How well do first-principles methods describe scheelite-type ZrSiO4?

Lattice constant c: experiment: 10.506 Å; 10.481 Å (scheelite, quenched from high pressure, X-ray diffraction); 10.62 Å (diffraction); 10.45 Å (scheelite) | calculated: DFT-PBE 10.62 Å; DFT-HSE06 10.49 Å; DFT-PBEsol 10.46 Å; DFT-r2SCAN 10.53 Å
Density: experiment: 5.16 g/cm³ (reidite, scheelite type); 5.19 g/cm³ (scheelite type) | calculated: DFT-PBEsol 5.181 g/cm³; PBE0 5.19 g/cm³; DFT-HSE06 5.19 g/cm³; SCAN 5.16 g/cm³; DFT-PBE 5.036 g/cm³; r2SCAN+rVV10 5.18 g/cm³; DFT-r2SCAN 5.15 g/cm³; HSEsol 5.29 g/cm³
Volume: experiment: 9.81 Å³/atom (diffraction); 10.09 Å³/atom (diffraction) | calculated: PET-OMAD-S (machine-learned potential) 9.773 Å³/atom; MS-PBEl 10.02 Å³/atom; rev-vdW-DF2 9.966 Å³/atom; N12 9.614 Å³/atom; DFT-PBE 10.07 Å³/atom; PET-OMat-S (machine-learned potential) 10.07 Å³/atom; SCAN+rVV10 9.787 Å³/atom; PBE0 9.77 Å³/atom; SevenNet-0+D3(BJ) (machine-learned potential) 9.964 Å³/atom; AM05 9.795 Å³/atom; DFT (LDA) 9.543 Å³/atom; SevenNet-l3i5 (machine-learned potential) 10.16 Å³/atom; DFT-r2SCAN 9.86 Å³/atom; DFT-HSE06 9.77 Å³/atom
Lattice constant a: experiment: 4.712 Å (scheelite); 4.73 Å (scheelite-type, high-pressure phase); 4.734 Å (diffraction) | calculated: DFT-HSE06 4.73 Å; DFT-PBE 4.772 Å; DFT-PBEsol 4.739 Å; DFT-r2SCAN 4.739 Å
Highest zone-center phonon (calculated without LO-TO splitting): experiment: 887 cm⁻¹ (298 K, Raman) | calculated: PET-OMAD-S+D3(BJ) (machine-learned potential) 883.1 cm⁻¹; DFT-HSE06 895.9 cm⁻¹; DFT-PBEsol 874.5 cm⁻¹; PET-OMAD-S (machine-learned potential) 866.8 cm⁻¹; rigid-ion Morse (force field) 919.5 cm⁻¹; DFT-r2SCAN 890 cm⁻¹; DFT (LDA) 891 cm⁻¹